Simulation summary

Compound, Symmetry, Case, measured, Method, Remark, Result
"zinc-blende-type GaN alloyed with Mg and Ta at cation fractions of 25% and 12.5%, respectively", -, "no applied stress, one SQS realization with cell contents Ga30Mg12Ta6N48", -, DFT-r2SCAN, not checked against measurements, lattice constant a 4.596 Å
Al-doped rutile TiO2 with 2 Al replacing Ti and 1 O vacancy per 8 formula units, -, "pseudomorphic (110) film on RuO2, lowest-energy arrangement identified, monoclinic Cm, parent rutile axes, a ≤ b", -, DFT (LDA), not checked against measurements, lattice constant a 4.430 Å; lattice constant b 4.430 Å; lattice constant c 3.078 Å; volume per formula unit 30.19 Å³; largest deviation of a cell angle from 90° 1.7 degrees
PdScGe, "P-62m, #189", -, a = 6.708 Å (Guinier powder X-ray diffraction), DFT-r2SCAN, -, lattice constant a 6.714 Å; lattice constant c 3.940 Å
polar Pca2₁ HfO2 containing Sc on 6.25% of cation sites together with compensating O-site vacancies on 1.56% of O sites, -, "film orientation (111), +2% biaxial strain, Hf30Sc2O63 simulation cell, one quasi-random structure", -, DFT-r2SCAN, not checked against measurements, lattice constant a 5.286 Å; lattice constant b 5.068 Å; lattice constant c 5.107 Å
"Ca-Hf co-doped h-BN-like AlN (4.17% Ca, 4.17% Hf of cation sites), constrained to be planar", -, "no applied stress, one SQS realization with cell contents Al44Ca2Hf2N48", -, DFT (LDA), not checked against measurements, lattice constant a 3.323 Å; lattice constant c 4.162 Å
layered hexagonal (held flat) ZnO with Cd on 16.7% of the cation sites, -, "stress-free, one quasi-random Zn40Cd8O48 cell", -, DFT-PBEsol, not checked against measurements, lattice constant a 3.475 Å; lattice constant c 4.558 Å
Pb2Pd, "I4/mcm, #140", -, "a = 6.863, c = 5.84 Å (powder XRD)", DFT-r2SCAN, -, lattice constant a 6.932 Å; lattice constant c 5.904 Å
Ruddlesden-Popper Sr3Zr2O7, -, "stress-free, space group Cmc21, the ideal Ruddlesden-Popper cell's axes a ≤ b", -, DFT-PBEsol, -, lattice constant a 4.103 Å; lattice constant b 4.103 Å; lattice constant c 20.772 Å; volume per formula unit 174.84 Å³
cation-codoped polar orthorhombic ZrO2 containing Mg (3.12% of cation sites) and Mo (3.12% of cation sites), -, "no applied stress, one SQS realization with cell contents Zr30MgMoO64", -, r2SCAN+rVV10, not checked against measurements, lattice constant a 5.267 Å; lattice constant b 5.051 Å; lattice constant c 5.077 Å
wurtzite-type Al0.67Sc0.33N with calcium substituted on 4.17% and silicon on 4.17% of the cation sites, -, "no applied stress, one SQS realization with cell contents Al28Sc16Si2Ca2N48", -, DFT-r2SCAN, not checked against measurements, lattice constant a 3.281 Å; lattice constant c 5.050 Å
wurtzite-type ZnO with lithium substituted on 25% and boron on 25% of the cation sites, -, "no applied stress, one SQS realization with cell contents Zn24Li12B12O48", -, r2SCAN+rVV10, not checked against measurements, lattice constant a 3.065 Å; lattice constant c 4.920 Å
layered hexagonal AlN with buckling suppressed by constraint, -, coherent with the wurtzite (0001) plane under +2% biaxial strain, -, DFT-PBEsol, not checked against measurements, lattice constant a 3.175 Å; lattice constant c 4.300 Å
wurtzite-type Ga0.75Sc0.25N with yttrium substituted on 2.08% of the cation sites, -, "no applied stress, one SQS realization with cell contents Ga35Sc12YN48", -, r2SCAN+rVV10, not checked against measurements, lattice constant a 3.280 Å; lattice constant c 5.202 Å
AlB2-type ScB2, -, -, "a = 3.146, c = 3.518 Å (hexagonal)", DFT-r2SCAN, -, lattice constant a 3.1422 Å; lattice constant c 3.5261 Å
rock salt GaN with Hf on 6.25% of the cation sites and compensating vacancies on 2.08% of the cation sites, -, "stress-free, one quasi-random Ga44Hf3N48 cell", -, DFT (LDA), not checked against measurements, lattice constant a 4.210 Å
wurtzite-type AlN with lutetium substituted on 8.33% of the cation sites, -, "film orientation (0001), +3% biaxial strain, Al44Lu4N48 simulation cell, one quasi-random structure", -, DFT-r2SCAN, not checked against measurements, lattice constant a 3.255 Å; lattice constant c 4.906 Å
rocksalt-structured GaN with 12.5% of its cation sites taken by Zn and 12.5% by Ti, -, "no applied stress, one SQS realization with cell contents Ga36Zn6Ti6N48", -, r2SCAN+rVV10, not checked against measurements, lattice constant a 4.232 Å
polar orthorhombic (Pca21) HfO2, -, "(001) film, εxx = εyy = -2%", -, DFT-r2SCAN, not checked against measurements, lattice constant a 5.142 Å; lattice constant b 4.929 Å; lattice constant c 5.125 Å
C54 TiSi2, -, "cell axes in order of increasing length a, b, c", "a = 4.8, b = 8.27, c = 8.55 Å (quoted from Rosenkranz and Frommeyer, on the paper's own axes)", RPBE, -, lattice constant a 4.8357 Å; lattice constant b 8.3207 Å; lattice constant c 8.6121 Å
tetragonal SnP, -, -, "a = 3.831, c = 5.963 Å (GeP type, tetragonal, high-pressure phase quenched to ambient, powder X-ray diffraction)", DFT-PBEsol, -, lattice constant a 3.8212 Å; lattice constant c 5.9336 Å
Ruddlesden-Popper Sr3Ti2O7 with 2 Pb for Sr in 2 formula units, -, "lowest arrangement found, stress-free, space group P-1, the ideal Ruddlesden-Popper cell's axes a ≤ b", -, DFT-PBEsol, not checked against measurements, lattice constant a 3.881 Å; lattice constant b 3.917 Å; lattice constant c 20.447 Å; volume per formula unit 155.32 Å³; mean bond angle at the anions that join octahedra 171.9 degrees; largest deviation of a cell angle from 90° 1.9 degrees
Al3Ru2, "I4/mmm, #139", -, -, DFT-PBEsol, -, lattice constant a 3.0726 Å; lattice constant c 14.2563 Å
planar-constrained hexagonal h-ZnO with 50% of the cations replaced by Ca, -, "no applied stress, one SQS realization with cell contents Zn24Ca24O48", -, DFT-r2SCAN, not checked against measurements, lattice constant a 3.682 Å; lattice constant c 4.680 Å
polar orthorhombic (Pca21) Hf0.5Zr0.5O2 with uncompensated vacancies on 1.56% of the O sites, -, "(001) film at +2% biaxial strain, one quasi-random Hf16Zr16O63 cell", -, DFT-PBEsol, not checked against measurements, lattice constant a 5.345 Å; lattice constant b 5.135 Å; lattice constant c 4.985 Å
"wurtzite AlN with 16.7% Y on the cation sublattice, the Y atoms occupying only every other basal plane", -, Al40Y8N48 cell at its equilibrium lattice parameters, -, DFT-HSE06, not checked against measurements, lattice constant a 3.225 Å; lattice constant c 5.091 Å
Cu, "Fm-3m, #225", "isobaric, 4 GPa hydrostatic pressure", "Cu (fcc, Fm-3m) at ambient pressure: a = 3.615 Å", DFT-PBEsol, -, lattice constant a 3.536 Å
polar Pca2₁ ZrO2 containing Zn on 3.12% of cation sites together with compensating O-site vacancies on 1.56% of O sites, -, "no applied stress, one SQS realization with cell contents Zr31ZnO63", -, DFT-r2SCAN, not checked against measurements, lattice constant a 5.280 Å; lattice constant b 5.070 Å; lattice constant c 5.109 Å
wurtzite-type AlN with calcium substituted on 4.17% and titanium on 4.17% of the cation sites, -, "no applied stress, one SQS realization with cell contents Al44Ca2Ti2N48", -, DFT-r2SCAN, not checked against measurements, lattice constant a 3.145 Å; lattice constant c 5.005 Å
polar Pca2₁ HfO2 containing Co on 3.12% of cation sites together with compensating O-site vacancies on 1.56% of O sites, -, "no applied stress, one SQS realization with cell contents Hf31CoO63", -, DFT-PBEsol, not checked against measurements, lattice constant a 5.221 Å; lattice constant b 5.014 Å; lattice constant c 5.051 Å
"polar orthorhombic (Pca21) HfO2 with Al on 12.5% of the cation sites and compensating vacancies on 3.12% of the O sites, with the dopants filling adjacent cation planes in turn, normal to the polar phase's b axis", -, "stress-free, Hf28Al4O62 cell", -, r2SCAN+rVV10, not checked against measurements, lattice constant a 5.212 Å; lattice constant b 4.959 Å; lattice constant c 5.036 Å
RhSi, "Pnma, #62", -, "a = 5.553 Å (powder, on the paper's own axes)", RPBE, -, lattice constant a 5.6105 Å; lattice constant b 3.1238 Å; lattice constant c 6.4537 Å
Li, Im-3m, -, a = 3.491 Å, DFT-PBEsol, -, lattice constant a 3.434 Å